GGA-PBEsol predicts that a trigonal FeCoNi2(10-10) slab (#164) (8.5 Å film) has a mean distance to the nearest neighbour of 2.412 Å, a distance between the film's outermost nuclei of 7.562 Å and a shortest distance between two atoms of 2.369 Å. r2SCAN+rVV10 predicts that hexagonal Ti4N2PSb (#187) has a density of states within about 0.4 eV of the Fermi level of 0.517 states/eV per atom. r2SCAN+SOC gives a trigonal PdPtSb2(10-10) slab (#164) (7.1 Å film) (remark: doubtful: it includes the strain energy of another functional's geometry) a surface energy of 0.73 J/m2. PBEsol+SOC predicts that tetragonal SmCoSb2 (#129) has a magnetic moment of 1.57 μB/atom. HSE gives monoclinic GaAl3P2Sb2 (#8) a theoretical widest gap near the Fermi level of 1.232 eV and a theoretical gap between filled and empty levels of 1.232 eV. rVV10 gives a neutral Te vacancy in ScTeI (P3m1) (27-atom cell) a net spin moment of the cell of 2 μB and a largest spin moment on one atom of 0.275 μB. GGA-PBEsol gives a neutral vanadium vacancy (site 1 of 4) in trigonal TiTa3V8 (#156) (36-atom cell) a density of states within about 0.4 eV of the Fermi level of 1.220 states/eV per atom. HSE predicts that monoclinic SrCaAuO2Cl (#10) has a volume of 20.7 Å³/atom. PBEsol+DMFT predicts that TaTi3Ru2Rh2Co4Al4 (Fmm2) has a largest lasting moment of a d shell in the paramagnet of 0.375 μB, a largest instantaneous moment of a d shell of 1.549 μB and a mass enhancement of the quasiparticles of 1.487. r²SCAN gives SrCuNiP2 (I-4m2) a theoretical band gap of 0.00 eV. r²SCAN gives Co substituting for Ir in NbIr3 (Pm-3m) (8.33% Co) a density of states within about 0.4 eV of the Fermi level of 0.404 states/eV per atom. GGA-PBEsol predicts that a neutral Zn vacancy (site 1 of 2) in MgZnO2 (C222) (24-atom cell, from the pure elements) has a formation energy of 5.97 eV. GGA-PBEsol predicts that a neutral W vacancy in C14 Be2W (36-atom cell, Be-rich) has a formation energy of 3.35 eV. HLE16 gives tetragonal K2Sc2As2O (#139) a theoretical gap between filled and empty levels of 0.000 eV. GGA-PBEsol predicts that Mg substituting for Cu in TlCuHfSe3 (Cmcm) (1 in 6) has a substitution energy of -0.58 eV. r²SCAN predicts that the (110) surface of Nb4N5 (I4/m) (9.7 Å film) (remark: doubtful) has a work function of 3.42 eV. HSE gives a Ti-on-Si substitution in 1T-silicon ditelluride (1 in 9) a density of states within about 0.4 eV of the Fermi level of 0.274 states/eV per atom. MS1 predicts that a neutral Pd vacancy (site 1 of 3) in tetragonal Zr3Pd5 (#123) (32-atom cell) has a density of states within about 0.4 eV of the Fermi level of 0.561 states/eV per atom. HSE gives a thin (110)-oriented layer of LuCd (about 13 Å thick, with In for the outermost Cd) a theoretical band gap of 0.00 eV. GGA-PBEsol predicts that orthorhombic Sr3CaGe2O8 (#38) (remark: doubtful: it relaxed to a cell whose proportions differ from the given one's by over 8%) has a hole mass (harmonic mean over directions) of 1.284 m_e and an energy of mixing from Ca2GeO4 and Sr2GeO4 in the I4/mmm structure of 7.962 meV/atom. r2SCAN+rVV10 predicts that a monoclinic V3Rh7(100) slab (#12) (13.3 Å film) has a density of states within about 0.2 eV of the Fermi level of 0.848 states/eV per atom. HSE03 gives a neutral interstitial C atom in hexagonal Y7Pt3 (#186) (40-atom cell) a density of states within about 0.4 eV of the Fermi level of 1.130 states/eV per atom. PET-OMat-S (machine-learned potential) predicts that hexagonal Pd2Sn3 (#194) has a formation energy of -0.42 eV/atom. LAK predicts that a S-on-Cl substitution (site 3 of 3) in a sheet of VNICl3 (16.7% S) (remark: doubtful) has a work function of 6.70 eV. DFT-LDA gives the (10-10) surface of Zr2Ge (P-62m) (6.4 Å film) a work function of 4.00 eV. SCAN+rVV10 predicts that a 2D form of orthorhombic InAlS2Se (#36) (2 layers) has an ionization potential of 6.89 eV. r2SCAN+D3(BJ)+SOC predicts that a tetragonal In4SnTe5(100) slab (#139) (8.8 Å film) (remark: doubtful: it includes the strain energy of another functional's geometry) has a surface energy of 0.39 J/m2. r2SCAN+SOC gives a cubic TaW(110) slab (#227) (9.1 Å film) a density of states within about 0.2 eV of the Fermi level of 0.807 states/eV per atom. r²SCAN predicts that a Ge-on-Te substitution in chalcopyrite copper aluminium ditelluride (1 in 16) has a theoretical widest gap near the Fermi level of 1.313 eV and a theoretical gap between filled and empty levels of 0.000 eV. As measured, undoped CuAlTe2 (I-42d) has a band gap of 2.18 eV (single crystal, 80 K, absorption edge from transmission and reflection). HSE gives a hexagonal Si3C(11-20) slab (#187) (5.1 Å film) (remark: doubtful: it includes the strain energy of another functional's geometry) a surface energy of 0.80 J/m2. GGA-PBEsol gives a monoclinic V8AlGe2(001) slab (#12) (11.2 Å film) a surface energy of 2.64 J/m2. MS0 predicts that the (100) surface of In3Al2P5 (C2) (18.1 Å film) has an ionization potential of 4.84 eV.